Computed values

AlN₂Ti₂V in Imm2; HISS; calculated band gap 0.00 eV
CN₂TaW₂ in C2, at p = 5 GPa; DFT (r2SCAN); volume 10.3 Å³ per atom
InNTi₂ MAX phase; PET-OMat-S (machine-learned potential); energy of formation -1.11 eV per atom
PdSi₂YZn in I-4m2; DFT (r2SCAN); volume 16.8 Å³ per atom
PtRhTiZn in I-4m2; DFT (r2SCAN); resistivity at 300 K 11.2 μΩ cm
KNaRbSe₄Ta in I-4; r2SCAN+D3(BJ)-ATM; hole mass (harmonic mean over directions) 1.428 m_e; highest zone-centre vibration of the computed cell 275.7 cm⁻¹
CoFe₂Pb in F-43m; hybrid DFT (HSE06); calculated band gap 0.00 eV
Al₂Ni in I4/mcm; DFT (r2SCAN); density of states within about 0.2 eV of the Fermi level 0.353 states/eV per atom; Drude plasma energy (mean over directions) 7.018 eV; Drude plasma energy (in the basal plane) 7.701 eV; Drude plasma energy (along c) 5.399 eV; resistivity times mean free path, ρλ (mean over directions) 8.979 10⁻¹⁶ Ω m²; resistivity times mean free path, ρλ (in the basal plane) 7.530 10⁻¹⁶ Ω m²
rubidium hexafluorotantalate(V) in Fm-3m, ε_[001] = -1%, uniaxial; r2SCAN+D3(BJ)-ATM; volume 25.7 Å³ per atom
NiRhTaZn in I-4m2; SevenNet-l3i5 (machine-learned potential) (remark: doubtful: it relaxed to a cell whose proportions differ from the given one's by over 8%); elastic constant C44 62.75 GPa; Poisson's ratio (Hill average) 0.416
CoNiB2 in Pmn21; hybrid DFT (HSE06); energy of formation -0.16 eV per atom
In5P2As3 in C2; hybrid DFT (HSE06); calculated smallest direct gap 0.765 eV [measured: In5P2As3 (alloy, F-43m): band gap 0.79 eV (film, 77 K, photoluminescence)]
kesterite-type CuLi₂PS₄; HSEsol; volume 18.2 Å³ per atom
AuCuHfZn in F-43m; DFT (PBEsol); volume 15.7 Å³ per atom
B₂BaO₃S₃Zr in P1; DFT (PBEsol); volume 17.3 Å³ per atom
Al₃Co₂ in P-3m1; AM05; volume 13.3 Å³ per atom
NiPtV in P-6m2; DFT (r2SCAN); lowest optical phonon at the zone centre (negative if imaginary) 67.95 cm⁻¹
Sr4SSe3 in P4/mmm; PET-OMat-S (machine-learned potential); energy of formation -2.08 eV per atom
Ga5P4Sb in Imm2; DFT (PBEsol); bulk modulus 76 GPa
BaIrSiO6 in P312; PBEsol+SOC; density of states within about 0.2 eV of the Fermi level 0.461 states/eV per atom; largest spin moment on one atom 0.525 μB; largest orbital moment on one atom, in size 0.124 μB
AgIrPt₂ in Pmmm; vdW-DF-cx; calculated band gap 0.00 eV
Ir2CuAl in P4mm; PET-MAD-S 1.6 (machine-learned potential); lowest optical phonon at the zone centre (negative if imaginary) 98.91 cm⁻¹
Cu₃SSeTl in C2/m; DFT-LDA (remark: doubtful: the cell and its end members may not have kept one structure); energy of mixing from TlCu3Se2 and TlCu3S2 in the C2/m structure 4.099 meV/atom
LiIBr2 in P63/mmc; DFT (r2SCAN); energy of formation -1.01 eV per atom